Simulation summary

crystal, symmetry, case, functional, remark, result, lab value
Bi2Se6Sn3, "P-31m, #162", -, SOGGA, -, density of states within about 0.4 eV of the Fermi level 0.143 states/eV per atom, -
Ge6HfNi6, "P6/mmm, #191", -0.75% biaxial strain in the (0001) plane, r2SCAN, -, "density of states within about 0.4 eV of the Fermi level 0.552 states/eV per atom; energy relative to the unstrained cell 1.449 meV/atom; mean in-plane stress, positive in tension -2.418 GPa", -
pyrochlore Lu2O7V2, -, spins alternating (001) planes, vdW-DF, -, density of states within about 0.4 eV of the Fermi level 0.470 states/eV per atom; largest spin moment on one atom 0.891 μB, "Lu2O7V2 (Fd-3m): ordered moment 0.95 μB (powder, for V, 5 K, SQUID saturation moment per V)"
Au9MnNi2, "P4/mmm, #123", -, r2SCAN, -, density of states within about 0.4 eV of the Fermi level 0.691 states/eV per atom; spin polarisation near the Fermi level 24.16 %; largest spin moment on one atom 4.278 μB, -
CoMnTi6, "Fmmm, #69", -, PBEsol, -, density of states within about 0.4 eV of the Fermi level 1.264 states/eV per atom, -
Ba2CoMg4Pt, "Pm, #6", -, HSE06, -, density of states within about 0.4 eV of the Fermi level 0.471 states/eV per atom; spin polarisation near the Fermi level -0.34 %; largest spin moment on one atom 1.935 μB, -
Al3O2SY9, "P-3m1, #164", "+1.5% uniaxial strain along [0001], other dimensions held", r2SCAN, -, "density of states within about 0.4 eV of the Fermi level 0.635 states/eV per atom; energy relative to the unstrained cell 2.195 meV/atom; uniaxial stress, positive in tension 1.912 GPa", -
N2Sc3Y, "P6_3/mmc, #194", -1.2% biaxial strain in the (0001) plane, SCAN+rVV10, -, density of states within about 0.4 eV of the Fermi level 0.695 states/eV per atom, -
strontium iron tungstate, "Fm-3m, #225", spins ferromagnetic, BEEF-vdW, doubtful: the cell isn't fully relaxed, density of states within about 0.4 eV of the Fermi level 0.215 states/eV per atom; spin polarisation near the Fermi level -98.51 %; largest spin moment on one atom 3.698 μB, "Sr2FeWO6 (P21/c): ordered moment 3.86 μB (for Fe, 10 K, neutron powder diffraction)"
AsEu4La4Sb3, "Amm2, #38", -, HSE06, -, density of states within about 0.4 eV of the Fermi level 0.502 states/eV per atom; spin polarisation near the Fermi level 15.75 %; largest spin moment on one atom 7.050 μB, -
Nb4Ga4BiSb3, I4mm, on the lattice of Nb4Si4BiSb3, r2SCAN, -, density of states within about 0.4 eV of the Fermi level 0.433 states/eV per atom, -
Ag2MgSe3SiTe, "Cc, #9", -, vdW-DF-C09, -, density of states within about 0.4 eV of the Fermi level 0.376 states/eV per atom, -